Simulation summary

## CrB-type TaB, (150)-oriented surface
r2SCAN results
specific surface energy: 3.68 J/m^2

## Ti2GeN (space group #194)
r2SCAN results
superconducting gap variation over the Fermi surface (r2SCAN): 81 %
ξ_clean (r²SCAN): 382 nm
clean-limit London penetration depth (r2SCAN): 46 nm
electron–phonon coupling constant times mean square phonon energy in r2SCAN: 629 meV²
r2SCAN logarithmically averaged phonon energy ħω_log: 27.6 meV

## Ni2Te3O8 (space group #15), (110)-oriented surface
r²SCAN+U results
VBM depth below vacuum: 6.34 eV

## Sc2SbTe (space group #194)
r²SCAN+rVV10 results
G: 43 GPa
E: 106 GPa

## Mn2Pd6Cu intermetallic (space group #136)
r²SCAN+rVV10 results
incompressibility: 170 GPa

## hafnium zinc antimonide (Hf5ZnSb2) (space group #140)
r²SCAN, with independent particles results
film extinction coefficient at 365 nm: 1.81
refractive index n of the film at 365 nm: 2.77

## BaPb(BO3)2 (space group #148)
r²SCANh results
remark: without LO-TO splitting
highest phonon wavenumber at q = 0 (without LO–TO splitting): 1231 cm^-1

## benitoite-type BaTiSi3O9
r²SCAN+rVV10 results
volume per atom: 13.3 A^3/atom
expt.: volume 13.31 Å³/atom (diffraction)

## uranium nickel germanide (U2NiGe2) (space group #12)
r2SCAN results
largest local moment: 1.69 Bohr magnetons
saturation magnetization: 0.00 T
magnitude of the spin polarisation of the Fermi-level density of states: 0.00 %

## Ga2SbSe4 (space group #126), temperature: 900, bands: hse06, carriers: holes, doping: 19
phonons at Γ and the response to a field (r²SCAN+rVV10) results
static dielectric constant used in AMSET: 21.1
effective polar phonon frequency in energy units: 22 meV

## beta-AgGaO2
perturbation theory (r²SCAN) results
optical dielectric constant (AMSET input): 4.8

## PaSc3Os4 intermetallic (space group #123), (103)-oriented surface
r2SCAN results
workfunction: 3.44 eV

## Bi2ScSe4Cl (space group C2/m)
strained cells' stresses (r²SCAN+rVV10) results
longitudinal modulus used as AMSET input: 63 GPa

## barium cadmium germanide (BaCd4Ge2) (space group #136), spin-orbit: if heavy
linear response in r²SCAN results
electron-phonon coupling constant: 0.84

## CuAu-type InGaAs2, temperature: 300, mass of: In, mass: 69.7
Boltzmann equation in r²SCAN, with In's mass set to 69.7 results
directionally averaged κ_L at 300 K from the r2SCAN phonon BTE with one element's mass altered: 26.32 W m⁻¹ K⁻¹
lattice thermal conductivity along the most conductive direction at 300 K (BTE, r2SCAN, atomic mass of one element changed): 27.21 W m⁻¹ K⁻¹
lowest directional κ_L at 300 K (r2SCAN, phonon BTE, mass of one element altered): 24.54 W m⁻¹ K⁻¹
ratio of maximum to minimum directional lattice thermal conductivity at 300 K from the Boltzmann transport equation with r2SCAN and an altered atomic mass for one element: 1.11
r2SCAN BTE isotope-pure κ_ph at T = 300 K, averaged over directions, with one element assigned a different mass: 26.54 W m⁻¹ K⁻¹
r²SCAN BTE mode-averaged phonon linewidth normalized by frequency at 300 K with mass substitution on one element: 0.66 %

## GdNbO4 (space group C2/c), temperature: 300, grain: 20
Boltzmann equation in PET-OMat, on a structure that the potential relaxed and DFT didn't results
phonon ⟨Γ/ω⟩ at 300 K (MLIP, BTE): 3.44 %
ratio of coherences' conductivity κ_C to total lattice thermal conductivity at 300 K (Boltzmann equation, machine-learned force field): 14.17 %
MLIP-BTE ratio of four-phonon to total scattering for heat-conducting modes at T = 300 K: 13.1 %
phonon mean free path at 50% cumulative lattice thermal conductivity at 300 K (BTE, machine-learning potential): 8.3 nm

## FeIr3 intermetallic (space group #221)
r2SCAN results
incompressibility: 306 GPa

## cesium thulium cadmium telluride (CsTmCdTe3) (space group #63)
HSE06 results
remark: 4f levels left out
theoretical band-gap energy: 2.20 eV
expt.: band gap 2.01 eV (orthorhombic)

## CaAl4O7 (space group C2/c), temperature: 300
Boltzmann equation in the hybrid HSE06 results
average κ_L at 300 K (HSE06, BTE): 9.74 W m⁻¹ K⁻¹
lowest directional lattice thermal conductivity at 300 K from the Boltzmann transport equation with HSE06: 8.10 W m⁻¹ K⁻¹
κ_L anisotropy (max/min) at 300 K from the HSE06 phonon BTE: 1.51
avg. phonon linewidth/frequency (300 K, BTE, HSE06): 1.19 %
relative weight of the Wigner coherence term in κ_lat at 300 K (BTE with the HSE06 hybrid functional): 7.18 %

## chalcopyrite AgInS2 (space group I-42d)
phonons at Γ and the response to a field (r²SCAN) results
static dielectric constant used in AMSET: 9.7
effective polar phonon frequency in energy units: 34 meV

## chalcopyrite AgAlTe2
r²SCAN+rVV10 results
lattice thermal conductivity κ_a at 300 K from r2SCAN BTE calculations: 1.58 W m⁻¹ K⁻¹
b-axis κ_l at T = 300 K obtained by solving the BTE with the r²SCAN functional: 1.58 W m⁻¹ K⁻¹
lattice thermal conductivity along [001] at 300 K obtained by solving the BTE with r2SCAN force constants: 1.44 W m⁻¹ K⁻¹
phonon mean-free-path at a normalised accumulated thermal conductivity of 0.5 at 300 K (Peierls–Boltzmann equation, r²SCAN): 50.0 nm
direction-averaged phonon thermal conductivity of the isotopically pure crystal at 300 K from the Boltzmann transport equation with r2SCAN: 1.54 W m⁻¹ K⁻¹
4-phonon to total scattering rate ratio for heat-carrying modes (phonon BTE, r2SCAN, 300 K): 25.8 %

## Sr3SnN3 (space group R-3)
r2SCAN results
lattice thermal conductivity κ_a at 300 K from r2SCAN BTE calculations: 3.64 W m⁻¹ K⁻¹
b-axis κ_l at T = 300 K obtained by solving the BTE with the r²SCAN functional: 3.64 W m⁻¹ K⁻¹
lattice thermal conductivity along [001] at 300 K obtained by solving the BTE with r2SCAN force constants: 3.14 W m⁻¹ K⁻¹
phonon mean-free-path at a normalised accumulated thermal conductivity of 0.5 at 300 K (Peierls–Boltzmann equation, r²SCAN): 50.9 nm
direction-averaged phonon thermal conductivity of the isotopically pure crystal at 300 K from the Boltzmann transport equation with r2SCAN: 3.49 W m⁻¹ K⁻¹
4-phonon to total scattering rate ratio for heat-carrying modes (phonon BTE, r2SCAN, 300 K): 7.2 %

## V6AlSn (space group P4/mmm)
r2SCAN results
volumetric mass density: 6.29 g/cm^3
energy relative to competing phases: 36 meV/atom
cohesive energy (E_coh): 4.54 eV per atom
D(E_F): 0.58 per eV per atom

## MgBe2Te3 (space group Cmc21), temperature: 900, bands: hse06, carriers: electrons, doping: 19
phonons at Γ and the response to a field (r²SCAN+rVV10) results
static dielectric constant used in AMSET: 8.2
effective polar phonon frequency in energy units: 44 meV

## calcium terbium ruthenium oxide (Ca2TbRuO6) (space group #14)
Meep, on r²SCAN with the gap of HSE06 results
ER of the wire-grid polarizer (WGP) at 365 nm: 5.1 dB
pass-axis transmittance of the wire grid at 365 nm: 85 %

## TiTa6Mo5 (space group Cmmm)
r²SCAN+rVV10 results
hyperbolic window width ΔE: 0.00 eV
C* value in CIELAB colour space: 3
L*: 76
a* (+ red, − green): 3
b*: 0.0
minimum plasma energy over polarizations: 4.96 eV

## magnesium tungsten nitride (Mg3WN4) (space group #31), temperature: 300
Boltzmann equation in the hybrid HSE06 results
average κ_L at 300 K (HSE06, BTE): 35.53 W m⁻¹ K⁻¹
lowest directional lattice thermal conductivity at 300 K from the Boltzmann transport equation with HSE06: 30.37 W m⁻¹ K⁻¹
κ_L anisotropy (max/min) at 300 K from the HSE06 phonon BTE: 1.29
avg. phonon linewidth/frequency (300 K, BTE, HSE06): 0.71 %
relative weight of the Wigner coherence term in κ_lat at 300 K (BTE with the HSE06 hybrid functional): 0.67 %

## Cr4SiSe8 (space group #216)
r²SCAN+U results
enthalpy of formation: -0.61 eV per atom

## FeCoAl (space group P3m1)
r²SCAN+DMFT at 600 K with a fixed double counting, paramagnetic, with an assumed rate for phonons results
electrical resistivity ρ of the paramagnetic phase at 600 K from DMFT: 243 μΩ cm
S(600 K) from paramagnetic DMFT: -16 uV/K

## double perovskite Ba2MnMoO6
r²SCAN+U results
incompressibility: 133 GPa

## SiS2 (space group #14)
r²SCAN+D4 results
incompressibility: 18 GPa

## calcium iridium germanide (Ca3Ir4Ge4) (space group #217)
the bands' velocities (r²SCAN, with PBEsol's spin-orbit correction) results
bare plasma frequency from the r2SCAN functional, after any correction for spin-orbit effects: 1.95 eV